Computed values

Crystal, Space group, Case, Functional, Remark, Calculated bandgap energy [eV], expt.
monoclinic Sr2SiS4, P2_1/m, -, HSE06 hybrid DFT, -, 3.97, "optical gap = 4.35 eV (roughly, the onset of absorption, at an unstated temperature, by diffuse reflectance, on a powder)"
monoclinic InGaAl8As4Bi6, Pm, -, OFR2, -, 0.00, -
trigonal CaMn2P2, P-3m1, -, HSE06 hybrid DFT, -, 0.00, -
rhombohedral PtNi3O6, R3, -, HSE06 hybrid DFT, not the ground state; doubtful, 1.19, -
α-silver gallate, -, +1.6% uniaxial deformation along [0001], DSH, -, 2.36, "unstrained AgGaO2 (α, delafossite, R-3m): band gap = 2.38 eV"
ZrAl3-type Pd3In, I4/mmm, -, vdW-DF2, -, 0.00, -
tetragonal Ta2FeSi2, P4/mbm, under 8 GPa, AM05, -, 0.00, -
CsUAuTe3, Cmcm, +2.4% biaxial strain in the (010) plane, HSE06 hybrid DFT, doubtful, 1.18, -
tetragonal YPb2TaO6, I4/m, under 6 GPa, mTASK, -, 3.41, -
tetragonal ordered Ga0.6Al0.4As, I-4m2, -1.5% uniaxial deformation along [100], AM05, -, 0.92, "Ga0.6Al0.4As (alloy, F-43m): band gap = 1.92 eV (film, 296 K, band-edge photoluminescence peak energy, composition by AES)"
orthorhombic Fe6CoPtNi4, Amm2, -, HSE06 hybrid DFT, -, 0.00, -
Bi2Mo2O7, Fd-3m, -, r2SCAN meta-GGA, -, 0.00, -
orthorhombic Sc2NbVO8, Amm2, -, mBJ, -, 3.89, -
rhombohedral ordered Cd0.75Hg0.25Te, R3m, -, PBEsol+D3(BJ), -, 0.25, "Cd0.75Hg0.25Te (alloy, F-43m): optical gap = 1.03 eV (film, electrodeposited, annealed at 300 C, optical absorption)"
Mg2Pb5S5Se2, Cm, "-3% uniaxial strain along [010], other dimensions held", r2SCAN meta-GGA, -, 0.64, -
orthorhombic barium magnesium tetrafluoride, Cmcm, +1% uniaxial deformation along [010], HSE06 hybrid DFT, -, 9.16, unstrained BaMgF4 (Cmc21): optical gap = 9.5 eV (absorption onset from transmission and excitation spectra)